At the rVV10 level, Hf3Ti2S5Se5 (Cm) (-2% biaxial strain in the (010) plane) shows an electronic DOS in a window of about ±0.4 eV centered on the Fermi energy of 0.264 states/eV per atom, an E(ε) − E(0) of 5.362 meV/atom and a ⟨σ∥⟩ (tension positive) of -1.907 GPa.
According to rVV10, C16H11ClO (No. 1) has a mean atomic volume of 10 A^3/atom. Experimentally, C16H11ClO (P1) has a volume of 10.22 Å³/atom (100 K, diffraction).
At the SG4 level, Sr3Sc2O6 (strontium scandium oxide) (No. 139) shows a static dielectric constant of 29.
At the PET-OMat-S (machine-learned potential) level, the Fe-Ni-Al compound FeNi2Al3 (No. 123) shows a mean atomic volume of 12 A^3/atom.
According to r²SCAN, the Ir-Al compound IrAl8 (No. 139) (biaxially strained by -2.25% in the (110) plane) has a mean atomic volume of 15 A^3/atom.
According to r²SCAN, VPtGa (Cmcm) has a net magnetization of 0.0 μ_B/atom.
At the LDA level, infinite-layer SrCuO2 (P4/mmm) (-3.6% biaxial strain in the (100) plane, other dimensions held) shows a calculated energy band gap of 0.0 eV. In the lab, unstrained SrCuO2 (Cmcm) shows a band gap of 1.42 eV (single crystal, 300 K, polarized absorption).
According to HSE, Mg2Mo3O8 (C2/m) (remark: doubtful) has a calculated smallest direct gap of 0.557 eV.
According to HSE, Mg2ZnSb2 (magnesium zinc antimonide) (No. 156) has an E_f of -0.3 eV per atom.
At the PET-OMat-S (machine-learned potential) level, the Mg-Y-Lu-Co compound Mg3Y2Lu2Co2 (No. 12) (C2/m ordering, 42% unlike pairs) shows a mean atomic volume of 23 A^3/atom.
At the vdW-DF2 level, Sc4RuAg3 (P4/mmm) shows an electronic DOS in a window of about ±0.2 eV centered on the Fermi energy of 0.907 states/eV per atom.
At the r²SCAN level, CaCu6Ge2 (calcium copper germanide) (No. 123) shows a mean atomic volume of 15 A^3/atom.
At the GGA-PBEsol level, B2Cu2S3Se (No. 7) (under uniaxial strain of +1.5% in the [100] direction) shows a strong-absorption onset (α = 10 μm⁻¹) of 2.713 eV, a reflectance at 589 nm of 31.07 %, a refractive index n (λ = 589 nm) of 3.519, an imaginary refractive index (589 nm) of 0.035, a refractive index n (λ = 193 nm) of 2.735 and an imaginary refractive index (193 nm) of 1.627.
At the HSE level, Hf2TiPd2Ni2Sb4 (Pm) (at 8 GPa) shows a calculated energy band gap of 0.0 eV.
At the revPBE0 level, C2N4O4Se3 (No. 15) shows a calculated energy band gap of 2.6 eV.
At the HSE03 level, YFeGa5 (P4/mmm) shows a calculated energy band gap of 0.0 eV.
According to PET-OMat-S (machine-learned potential), Br2PSbSr4 (No. 11) has a mean atomic volume of 36 A^3/atom.
According to HSE, alpha-CTa2 (biaxially strained by +3% in the (11-20) plane) (remark: doubtful) has a mean Fermi speed of 3.979 10⁵ m/s.
At the r²SCAN level, Zr2TaNbGe2 (zirconium tantalum niobium germanide) (No. 71) (under biaxial strain of +2.4% in the (001) plane, other dimensions fixed) (remark: doubtful: the average over energy may be far from the value at the Fermi level itself, and can even change the other way) shows an electronic DOS in a window of about ±0.2 eV centered on the Fermi energy of 0.475 states/eV per atom.
At the GGA-PBEsol level, the Co-Ag-Ni compound CoAgNi5 (No. 160) (using the CoAgCu5 cell parameters) shows a calculated energy band gap of 0.0 eV.
According to PET-OMAD-S (machine-learned potential), Hf3Zr2TaN6 (hafnium zirconium tantalum nitride) (No. 156) has a mean atomic volume of 11 A^3/atom.
At the GGA-PBEsol level, GdLu5N6 (gadolinium lutetium nitride) (No. 12) shows a mean bond length between the Gd site and its 6 nearest neighbours of 2.406 angstrom.
At the LDA level, Sc5Ag4Al (P4/mmm) (+1.5% biaxial strain in the (100) plane) shows a mean atomic volume of 19 A^3/atom.
According to WC, the Hf-Cr-Au compound HfCrAu6 (No. 123) (remark: not the ground state; doubtful: it includes the strain energy of another functional's geometry) has an E_f of -0.1 eV per atom.
At the SCAN level, LaCuGe (P-6m2) shows an electronic DOS in a window of about ±0.2 eV centered on the Fermi energy of 0.612 states/eV per atom and a mean Fermi speed of 2.536 10⁵ m/s.
According to GGA-PBEsol, CaCdCu4O6 (Pmm2) has an electronic DOS in a window of about ±0.4 eV centered on the Fermi energy of 0.285 states/eV per atom.
At the HSE level, ordered BaSi0.25Ge0.75 (No. 8) (under uniaxial strain of -1.6% in the [010] direction) shows a calculated energy band gap of 0.0 eV.
According to WC, ordered CdS0.5Se0.5 (No. 166) (shear strain of +1.5% between the [1-100] and [11-20] directions) has a calculated energy band gap of 0.0 eV.
According to GGA-PBEsol, Mg2Si (Fm-3m) (+2.4% uniaxial strain along [111], other dimensions held) has an E(ε) − E(0) of 3.935 meV/atom and a tension-positive uniaxial stress of 2.625 GPa.
At the r2SCAN+rVV10 level, HfNbS4 (P-3m1) shows a crystal density of 5.287 g/cm^3, a nearest-neighbor distance averaged over all atoms of 2.509 angstrom, a lattice parameter a of 3.511 angstrom, a lattice parameter c of 23.51 angstrom and a mean bond length between the S site and its 3 nearest neighbours of 2.509 angstrom.
At the r²SCAN level, PbCd6S7 (lead cadmium sulfide) (No. 160) shows a calculated energy band gap of 1.6 eV.
According to rVV10, oxammite (C2H10N2O5) (biaxially strained by +2.4% in the (100) plane) has a CBM effective mass of 1.77 m_0.